{"compound": "NbTeF2", "space_group": "P4/mmm, No. 123", "method": "DFT (PBEsol)", "remark": "without LO-TO splitting", "ω_max(Γ) [cm⁻¹]": 536}
{"compound": "zinc-blende InSb", "space_group": "F-43m", "system": "+0.5% uniaxial strain along [111]", "method": "r2SCAN meta-GGA", "remark": "without LO-TO splitting", "ω_max(Γ) [cm⁻¹]": 173, "measured": "unstrained InSb (zinc blende, F-43m): highest zone-centre phonon 180 cm⁻¹ (Raman spectroscopy)"}
{"compound": "γ-CuTi-type TiAg", "system": "under uniaxial strain of -0.75% in the [100] direction", "method": "DFT (PBEsol)", "remark": "without LO-TO splitting", "ω_max(Γ) [cm⁻¹]": 301}
{"compound": "AlYO3", "space_group": "P3m1, No. 156", "system": "at p = 4 GPa", "method": "DFT (PBEsol)", "remark": "without LO-TO splitting", "ω_max(Γ) [cm⁻¹]": 721}
{"compound": "wurtzite gallium(III) antimonide", "space_group": "P63mc, No. 186", "method": "PET-OMat-S+D3(BJ) (machine-learned potential)", "remark": "without LO-TO splitting", "ω_max(Γ) [cm⁻¹]": 221, "measured": "GaSb (F-43m): highest zone-centre phonon 226 cm⁻¹ (by Raman scattering, on a bulk sample)"}
{"compound": "2H-tungsten telluride", "space_group": "P63/mmc, No. 194", "method": "rev-vdW-DF2", "remark": "without LO-TO splitting", "ω_max(Γ) [cm⁻¹]": 239}
{"compound": "Sr2NbZrO6", "space_group": "P4/mmm, No. 123", "method": "DFT (PBE)", "remark": "without LO-TO splitting", "ω_max(Γ) [cm⁻¹]": 688}
{"compound": "Cs2LiSbI6", "space_group": "Fm-3m, No. 225", "method": "DFT (PBEsol)", "remark": "without LO-TO splitting", "ω_max(Γ) [cm⁻¹]": 202}
{"compound": "In2GaAs3", "space_group": "I-4m2, No. 119", "system": "-2.4% (001) biaxial strain, out-of-plane dimension fixed", "method": "PET-OMat-S (machine-learned potential)", "remark": "without LO-TO splitting", "ω_max(Γ) [cm⁻¹]": 244}
{"compound": "gamma-gallium(II) selenide", "method": "PET-MAD-S 1.6+D3(BJ) (machine-learned potential)", "remark": "without LO-TO splitting", "ω_max(Γ) [cm⁻¹]": 305, "measured": "highest zone-centre phonon 307.4 cm⁻¹ (γ, single crystal, 298 K, A1 mode, Raman scattering)"}
{"compound": "Ga2Al2SiO8", "space_group": "C2/m, No. 12", "method": "r2SCAN meta-GGA", "remark": "without LO-TO splitting", "ω_max(Γ) [cm⁻¹]": 931}
{"compound": "KBaPbNbO6", "space_group": "F-43m, No. 216", "method": "DFT (PBEsol)", "remark": "without LO-TO splitting", "ω_max(Γ) [cm⁻¹]": 788}
{"compound": "CoBr2", "space_group": "P-3m1", "method": "rev-vdW-DF2", "remark": "without LO-TO splitting", "ω_max(Γ) [cm⁻¹]": 187}
{"compound": "YbMg2Sb2", "space_group": "P-3m1, No. 164", "method": "DFT (PBEsol)", "remark": "without LO-TO splitting", "ω_max(Γ) [cm⁻¹]": 243}
{"compound": "ordered Sc0.75Al0.25N", "space_group": "I4/mmm, No. 139", "system": "under biaxial strain of -0.5% in the (001) plane", "method": "PET-MAD-S 1.6 (machine-learned potential)", "remark": "without LO-TO splitting", "ω_max(Γ) [cm⁻¹]": 606}
{"compound": "LuYAl2O6", "space_group": "I-42m, No. 121", "method": "SevenNet-l3i5 (machine-learned potential)", "remark": "without LO-TO splitting", "ω_max(Γ) [cm⁻¹]": 757}